DFT results

crystal & symmetry & case & functional & remark & result & experiment \\
\hline
trigonal Cd1 Hg2 Se1 Te2 & P3m1, No. 156 & Cl replacing Se, 1 out of 4 & PBE+D3 & doubtful: it includes the strain energy of another functional's geometry & substitutional energy 0.00 eV & - \\
In2AlPAs2 & P3m1 & - & DFT (PBE) & - & lattice constant a 4.206 Å; unit cell dimension c 10.31 Å & - \\
cubic Bi1 Li1 Mg1 & F$\bar{4}$3m, No. 216 & - & DFT (PBE) & - & cell volume per atom 23.5 Å3/atom & - \\
rhombohedral Al1 Cd1 In1 O4(11$\bar{2}$0) surface & R3m, No. 160 & t$_{film}$ = 8.3 Å & BLYP & - & calculated minimum vertical band gap 1.346 eV & - \\
triclinic Al4 Ga1 In1 O12 Sc2 & P$\bar{1}$, No. 2 & - & DFT (PBE) & - & calculated band-gap energy 2.16 eV & - \\
Ga2Al2AsSb3 & R3m & Cd substituting for Al (site 1 of 2), 1 in 8 & DFT (PBEsol) & - & D(E) averaged from about 0.4 eV below to about 0.4 eV above E$_{F}$ 0.122 states/eV per atom & - \\
fcc cobalt & - & - & DFT (PBEsol) & - & elastic stiffness constant C$_{44}$ 160.3 GPa; maximum site-projected spin moment 1.659 μ_B; VRH Poisson's ratio 0.296; longitudinal sound speed in the polycrystalline material 6.422 km/s; transverse acoustic velocity v$_{T}$ in polycrystalline form 3.458 km/s; Debye temperature from elastic constants 525.0 K & C44 92 GPa (298 K), Poisson's ratio 0.337 (β (fcc), 298 K), Debye temperature 410 K (cubic); Co (P63/mmc): longitudinal speed of sound 5.88 km/s (293 K); Co (cubic close-packed (fcc), nanocrystalline, Fm-3m): ordered moment 1.8 μB (film, 21.6 nm, for Co, 300 K, SQUID magnetometry); Co (hcp, P63/mmc): transverse speed of sound 3037 m/s (polycrystal) \\
rhombohedral Al2 As4 Ga3 P1 & R3m, No. 160 & - & GFN1-xTB (tight binding) & - & elastic stiffness constant C$_{44}$ 27.13 GPa; VRH Poisson's ratio 0.283; calculated Vickers hardness (empirical relation) 4.714 GPa & - \\
SiSn & P1 & neutral Sn interstitial, 24-atom cell, Si-rich & TPSS & doubtful: it includes the strain energy of another functional's geometry & formation enthalpy 1.38 eV & - \\
zinc-blende SiGe & F-43m & (110) surface, 7.9 Å film, hydrogen-capped & WC & - & CBM depth below vacuum 3.41 eV & - \\
SnSiO4 & Cmmm & - & MACE-MPA-0+D3(BJ) (machine-learned potential) & - & cell volume per atom 10.1 Å3/atom & - \\
AlN & F-43m & (110) surface, 6.2 Å film & DFT (PBE) & - & CBM depth below vacuum 3.15 eV & AlN (wurtzite, P63mc): electron affinity 1.9 eV (298 K) \\
Hf3ZrO8 & Pmm2 & neutral O vacancy (site 6 of 6), 24-atom cell, from the pure elements & rSCAN & doubtful: it includes the strain energy of another functional's geometry & formation enthalpy 6.78 eV & - \\
tetragonal As1 Li1 Mg1(100) surface & P4/nmm, No. 129 & t$_{film}$ = 7.9 Å & DFT (PBEsol) & - & E$_{vac}$ − E$_{VBM}$ 3.46 eV & - \\
orthorhombic lithium metasilicate(110) surface & Cmc2$_{1}$, No. 36 & t$_{film}$ = 13.7 Å & PET-OMAD-S (machine-learned potential) & - & surface energy per unit area 1.59 J/m2 & - \\
CsSbO3 & Pm-3m & - & DFT (PBEsol) & - & calculated energy separation between the highest filled and lowest empty states 0.000 eV & - \\
orthorhombic ordered Zr$_{0.5}$Ti$_{0.5}$H & Pmmm, No. 47 & Hf replacing Ti, 1 out of 8 & DFT (PBE) & - & D(E) averaged from about 0.4 eV below to about 0.4 eV above E$_{F}$ 0.592 states/eV per atom & - \\
hexagonal zinc telluride & P6$_{3}$mc, No. 186 & - & DFT (PBEsol) & - & lattice constant a 4.271 Å; unit cell dimension c 7.026 Å & a = 4.31, c = 7.09 Å (wurtzite, 298 K) \\
rhombohedral C1 Nb2 O1 & R$\bar{3}$m, No. 166 & - & DFT (PBEsol) & - & D(E) averaged from about 0.4 eV below to about 0.4 eV above E$_{F}$ 0.349 states/eV per atom & - \\
zinc selenide(110) surface & - & t$_{film}$ = 5.9 Å & DFT (PBE) & doubtful: it includes the strain energy of another functional's geometry & surface energy per unit area 0.32 J/m2 & surface energy 0.6 J/m² ((110) face, fracture energy, fracture experiments) \\
tetragonal ordered Sc$_{0.5}$Al$_{0.5}$N & P4/mmm, No. 123 & - & hybrid DFT (HSE06) & doubtful: it includes the strain energy of another functional's geometry & mixing enthalpy with respect to Fm$\bar{3}$m ScN and Fm$\bar{3}$m AlN 204.4 meV/atom & - \\
trigonal Pt1 S2 Se2 Sn1 & P3m1, No. 156 & Al replacing Sn, 1 out of 4 & r2SCAN+D3(BJ) & - & lattice constant a 3.672 Å; unit cell dimension c 10.95 Å; mean dopant-site bond length (CN = 6) 2.511 Å; per-atom volume change ΔV/V$_{0}$ -5.168 % & - \\
InGaAlAs3 & Imm2 & - & PET-OMat-S (machine-learned potential) & - & heat of formation -0.33 eV per atom & - \\
RhF3 & R-3c & neutral Rh vacancy, 32-atom cell, Rh-rich & DFT (PBE) & - & formation enthalpy 3.40 eV & - \\